SnCu2BeTe4 (space group I-4, #82), -2.4% uniaxial strain along [100], other dimensions held by r2SCAN+SOC (remark: doubtful: the gap is so narrow that the bands may be crossed or inverted) → calculated band gap 0.08 eV
hcp cobalt (space group P63/mmc, #194), +2% uniaxial strain along [1-100], other dimensions held by DFT-PBEsol → calculated band gap 0.00 eV [experimental value: unstrained Co (P63/mmc): band gap = 0 eV (a metal, no gap)]
tungsten diboride (space group Cmmm, #65) by DFT-HSE06 → calculated band gap 0.00 eV [experimental value: WB2 (P63/mmc): band gap = 0 eV (metallic, no gap)]
Pt2NbS6 (space group C2/m, #12) by r2SCAN+rVV10 → calculated band gap 0.00 eV
CaCu2Sn (space group R-3m) by DFT-r2SCAN → calculated band gap 0.00 eV
W2Se3Te (space group P3m1, #156), -1.5% biaxial strain in the (0001) plane by HLE16 → calculated band gap 1.00 eV
Cd2Au2La (space group I4/mmm, #139) by WC → calculated band gap 0.00 eV
chromium disilicide (space group I4/mmm, #139) by optB88-vdW → calculated band gap 0.00 eV [experimental value: CrSi2 (C40, P6222): band gap = 0.35 eV (thermal gap, resistivity and Hall effect)]
silicon diselenide (space group I-42d, #122) by DFT-HSE06 → calculated band gap 3.42 eV [experimental value: SiSe2 (phase not stated): band gap = 2.4 eV]
Al2PSb (space group R3m, #160) by DFT-HSE06 → calculated band gap 1.02 eV
CoHfGe2 (space group P4/nmm, #129), +4.5% biaxial strain in the (110) plane by vdW-DF2 → calculated band gap 0.00 eV
CoRh3Fe2Ga2 (space group Fmmm) by HISS → calculated band gap 0.00 eV
Ca4Ba2P2SbAs (space group I4mm, #107) by DFT-r2SCAN → calculated band gap 2.03 eV
Mg2Cd3Se3S2 (space group Cm) by DFT-HSE06 → calculated band gap 2.40 eV
Ni2PtIrSi2 (space group P4mm, #99) by DFT-HSE06 → calculated band gap 0.00 eV
In2Al3As5 (space group I-4m2), at 3 GPa by rMS-RPBEl → calculated band gap 1.35 eV
GaRbBr3 (space group C2/m, #12) by DD-r2SCANH → calculated band gap 5.72 eV
Sr4BiAs (space group Cmcm) by DFT-PBEsol → calculated band gap 0.00 eV
Zr2S (space group P-3m1, #164) by DFT-HSE06 → calculated band gap 0.00 eV
RbC2O2 (space group C2/m, #12) by DFT-PBEsol → calculated band gap 2.63 eV
SnAg2MgSe4 (space group I-42m, #121) by AM05 (remark: doubtful: the gap is so narrow that the bands may be crossed or inverted) → calculated band gap 0.09 eV
Zr3SSe5 (space group P31m, #157) by evGW0@PBEsol → calculated band gap 1.31 eV
layered lithium niobite, -2% uniaxial strain along [11-20] by GW (G₀W₀@HSE06) → calculated band gap 2.59 eV
CdZnK2STe2 (space group Cm, #8) by SCAN → calculated band gap 1.88 eV
MoVS4 (space group P2/m) by HSE06+D3(BJ) → calculated band gap 0.00 eV
Ti2CSb (space group R-3m, #166) by LAK → calculated band gap 0.00 eV
Mo3Nb2Al (space group P2/m, #10) by HSEsol → calculated band gap 0.00 eV
Al3PSb2 (space group I-4m2, #119), +0.5% biaxial strain in the (110) plane by DFT-HSE06 → calculated band gap 1.45 eV
In2GaN3 (space group P-3m1), -1.5% uniaxial strain along [0001] by GW (G₀W₀@HSE06) → calculated band gap 1.58 eV
CdYAsSe (space group R3m) by HISS+SOC → calculated band gap 2.04 eV
Sc2Rb2F4BrCl3 (space group I4mm, #107) by DFT-PBEsol → calculated band gap 3.99 eV
WMoC2 (space group P-1, #2) by DFT-HSE06 → calculated band gap 0.00 eV [experimental value: WMoC2 (hexagonal, P-6m2): band gap = 0 eV (a metal, no gap)]